Calculated properties

[DFT-PBE] Cs2LiInBi2 in Ibam: calculated band gap = 0.24 eV
[DFT-HSE06] Na2PtSe2 in Cmc2_1: calculated band gap = 1.82 eV
[r²SCAN+rVV10] Na2Mg3Cl8 in R-3m: calculated band gap = 5.95 eV
[DFT-HSE06] KZnAs in P63/mmc: calculated band gap = 1.16 eV
[optB86b-vdW] HgSnF7 in P1: calculated band gap = 0.41 eV
[DFT-PBE] SrPbVI6 in R3: calculated band gap = 1.37 eV
[DFT-HSE06] CsZnCl3 in Pm-3m: calculated band gap = 2.97 eV
[DFT-HSE06] LiScTiO4 in Pmc2_1: calculated band gap = 4.35 eV
[DFT-HSE06] NaAu2TaSe4 in P-42m: calculated band gap = 1.56 eV
[DFT-HSE06] BaCdOS in P6_3mc: calculated band gap = 3.08 eV
[DFT-HSE06] Y2O2S in P63/mmc: calculated band gap = 3.98 eV; vs lab value: Y2O2S (P-3m1): band gap = 4.6 eV
[r²SCAN+rVV10] tetraindium triselenide (In4Se3) in Pnnm: calculated band gap = 0.41 eV; vs lab value: band gap = 0.65 eV
[DFT-HSE06] rock-salt thallous bromide in Fm-3m: calculated band gap = 2.71 eV; vs lab value: TlBr (Pm-3m): band gap = 2.68 eV
[r²SCANh] RbBiW2O8 in C2/c: calculated band gap = 3.86 eV
[DFT-HSE06] Ba3BN3 in P4/mmm: calculated band gap = 1.34 eV
[DFT-r2SCAN] Ca13Ni2Zn4 in Immm: calculated band gap = 0.00 eV
[DFT-PBE] Na3MnO4 in Pmn2_1: calculated band gap = 1.43 eV
[DFT-r2SCAN] Tl(PF6)Kr2 in Fm-3m: calculated band gap = 7.11 eV
[DFT-r2SCAN] Na2RuO4 in Fd-3m: calculated band gap = 1.18 eV
[DFT-r2SCAN] K2Sr(SeO4)2 in R-3m: calculated band gap = 4.76 eV
[DFT-HSE06] AgBiHf2O6 in Pmc21: calculated band gap = 3.77 eV
[DFT-HSE06] CsKAuSn in I-42m: calculated band gap = 0.96 eV
[DFT-HSE06] Tl3SbS4 in I-43m: calculated band gap = 2.13 eV
[DFT-PBE] Si15H4 in F-43m: calculated band gap = 0.78 eV
[DFT-r2SCAN] beryllium aluminum oxide (BeAl2O4) in P6_3mc: calculated band gap = 7.58 eV; vs lab value: BeAl2O4 (Pnma): band gap = 9.0 eV (approximate value)
[DFT-r2SCAN] Mn3FeGaS6 in C2: calculated band gap = 0.96 eV
[r²SCAN+rVV10] AgBiOCl2 in P21/m: calculated band gap = 1.52 eV
[r²SCAN0] CsSiBO4 in Pnma: calculated band gap = 8.08 eV
[DD-r²SCANH] CaAl2O(BO3)2 in R-3c: calculated band gap = 9.09 eV
[DFT-r2SCAN] WRu3Ga2 in Cmcm, no spin: calculated band gap = 0.00 eV
[DFT-HSE06] Bi2Sn2Ge5Te10 in R3m: calculated band gap = 0.51 eV
[an optimally tuned hybrid with spin-orbit coupling] KAuCl3 in C2/m: calculated band gap = 1.80 eV